DFT results

CGePb₆ (Cmm2, no. 35)
functional: AM05
remark: doubtful: it includes the strain energy of another functional's geometry
energy of formation: 0.5 eV per atom

Fe3PtPdNi7 (Pmmm)
functional: EAM (force field)
bulk modulus: 162 GPa

Ba₂MgS₆U (Fm3̄m, no. 225)
functional: AM05
remark: doubtful: it includes the strain energy of another functional's geometry
energy of formation: -1.6 eV per atom

Al₅Co₂Ir₂Rh (P4/mmm, no. 123), on the lattice of RhCo2Ni2Al5
functional: DFT-r2SCAN
bulk modulus: 279 GPa

Cu₂Pt₂Zn (R3̄m, no. 166)
functional: DFT-PBEsol
bulk modulus: 199 GPa

B₂Cr (R3̄m, no. 166)
functional: DFT-PBEsol
volume: 8 Å³ per atom
lab value: B2Cr (P6/mmm): volume 7.82 Å³/atom (diffraction)

FeMnO₃ (P2₁/m, no. 11), at 12 GPa
functional: MACE-MPA-0 (machine-learned potential)
volume: 10 Å³ per atom

AgGaTe₂ (I4̄2d, no. 122), at 2 GPa
functional: CAM-B3LYP
computed band gap: 3.6 eV
lab value: AgGaTe2 (chalcopyrite, I-42d) at ambient pressure: band gap 1.32 eV (298 K, direct)